Computed values

We ran BLYP on Li$_{3}$N in P6/mmm (-1% [0001] uniaxial strain) and found that its V/N is 11.1 A^3/atom. As measured, unstrained Li3N (P6/mmm) has a volume of 11.36 Å³/atom (diffraction). When ordered In$_{0.75}$Ga$_{0.25}$P$_{0.25}$As$_{0.75}$ in Pmm2 (+1.5% [100] uniaxial strain) is calculated with DFT (PBEsol), the V/N is 26.3 A^3/atom. When GaNaK$_{2}$Cl$_{6}$ in Fm$\bar{3}$m is calculated with DFT (PBEsol), the ΔH$_{f}$ is -1.65 eV/atom. We ran DFT (PBE) on ordered Cd$_{0.8}$Zn$_{0.2}$Se in Imm2 and found that its ΔH$_{f}$ is -0.64 eV/atom.